* IrCuAl2 (Cmme): r2SCAN volume 13.3 Å³ per atom
* CoCrS2Br2 (Pmm2, no. 25): rVV10 volume 21.3 Å³ per atom
* MgIn2Sb (Cm): PBEsol volume 25.4 Å³ per atom
* omega-phase Ti: PBE volume 17.2 Å³ per atom [expt.: Ti (P63/mmc): volume 17.64 Å³/atom (diffraction)]
* ZrTi2N3 (Immm, no. 71): PET-MAD-S 1.6 (machine-learned potential) volume 10.5 Å³ per atom
* Pt2GeSi (P21/m, no. 11): PBE volume 16.1 Å³ per atom
* fcc Ag: LDA volume 16.0 Å³ per atom [expt.: volume 17.06 Å³/atom (diffraction)]
* La2OS2 (Pnma, no. 62): PBEsol volume 22.3 Å³ per atom
* Al3InP2Sb2 (Fmm2, no. 42): PBEsol volume 25.7 Å³ per atom
* Y3In2N5 (R-3m, no. 166): r2SCAN volume 13.8 Å³ per atom
* In (I4/mmm, no. 139): MACE-MPA-0 (machine-learned potential) (remark: doubtful) volume 27.2 Å³ per atom [expt.: volume 26.02 Å³/atom (diffraction)]
* SrCaTe2 (P4/mmm, no. 123): PBEsol+D3(BJ) volume 32.5 Å³ per atom
* BAlIn2Sb2As2 (Amm2, no. 38): PBEsol volume 25.6 Å³ per atom
* diamond-cubic Ge (Fd-3m): SevenNet-l3i5 (machine-learned potential) volume 23.8 Å³ per atom [expt.: volume 22.63 Å³/atom (diffraction)]
* SnSiO4 (Pmn21, no. 31): rigid-ion Morse (force field) volume 10.1 Å³ per atom
* CsCl-type RbI (Pm-3m): PBEsol+D3 volume 41.3 Å³ per atom [expt.: RbI (Fm-3m): volume 49.21 Å³/atom (diffraction)]